Calculated properties

| Compound | Symmetry | Case | experiment | Method | Remark | Result |
|---|---|---|---|---|---|---|
| orthorhombic Ba$_{2}$AuSbS$_{4}$ | No. 47 | at 1 GPa | - | PET-OMat-S (machine-learned potential) | doubtful: it relaxed to a cell whose proportions differ from the given one's by over 8% | volume 29 Å^3/atom |
| rhombohedral LiSbS$_{2}$ | No. 166 | +1% uniaxial strain along [11-20] | - | PBEsol+D3 | - | strain energy 0.569 meV per atom; stress along the uniaxial loading direction (positive for tension) 0.916 GPa |
| orthorhombic SnGe$_{3}$O$_{8}$ | No. 65 | +2.4% uniaxial strain along [010] | - | PET-OMat-S (machine-learned potential) | - | volume 11 Å^3/atom |
| HfTi$_{3}$Se$_{6}$S$_{2}$ | - | ultrathin sheet, on the lattice of HfSn3Se6S2 | - | LDA | - | ionisation energy 5.9 eV |
| ZrBr4 | P2/c | - | ZrBr4 (cubic, Pa-3): density = 3.98 g/cm³ (298 K) | PBE+D3(BJ) | - | theoretical density 4.222 g/cm3; average nearest-neighbour interatomic distance 2.553 Å; lattice constant a 6.683 Å; cell parameter along the b axis 7.805 Å; lattice constant c 6.534 Å; angle between the a and c axes of the conventional cell 108.5 degrees |
| orthorhombic bismuth selenochloride | No. 62 | on the lattice of BiSCl | - | PBE0@PBE | - | calculated E$_{gap}$ 2.4 eV |
| rhombohedral LiHTa$_{2}$O$_{6}$ | No. 146 | - | - | PBEsol | - | calculated E$_{gap}$ 3.3 eV |
| tetragonal In$_{2}$PAs | No. 115 | - | - | HSE06@PBE | - | calculated direct band gap 0.769 eV |
| AlBCS | P3m1 | - | - | r2SCAN+rVV10 | - | volume 12 Å^3/atom |
| anatase titanium dioxide | No. 141 | +1.2% uniaxial strain along [001] | unstrained TiO2 (anatase, I41/amd): highest zone-centre phonon = 639 cm⁻¹ (powder, Raman) | PET-MAD-S 1.6 (machine-learned potential) | without LO-TO splitting | top zone-centre optical mode 610 cm^-1 |
| ScGaZnO4 | R3m | - | - | CHGNet 0.3.0 (machine-learned potential) | - | volume 12 Å^3/atom |
| tetragonal intermetallic FePd$_{3}$ | No. 123 | - | FePd3 (AuCu3 type, Pm-3m): ordered moment = 2.73 μB (for Fe, literature value, atomic order possibly incomplete) | PBEsol | not the ground state | c$_{12}$ 90.37 GPa; c$_{13}$ 163.1 GPa; c$_{33}$ 272.4 GPa; c$_{44}$ 103.1 GPa; maximum site-projected spin moment 3.024 μ_B; orientationally averaged unscreened plasma frequency 6.508 eV |
| 1T-tin diselenide | - | - | - | LDA | - | lowest zone-center optical phonon frequency (negative if imaginary) 127.6 cm^-1 |
| orthorhombic Sn$_{4}$Ge$_{3}$Si$_{3}$ | No. 44 | - | - | GFN1-xTB (tight binding) | - | volume 27 Å^3/atom |
| AgBiSeTe | R3m | - | - | PBEsol | - | hole effective mass (harmonic mean over directions) 0.249 m₀ |
| ReNCl4 | I4 | +1.6% uniaxial strain along [001] | - | r2SCAN+rVV10 | - | strain energy 0.837 meV per atom; stress along the uniaxial loading direction (positive for tension) 0.785 GPa |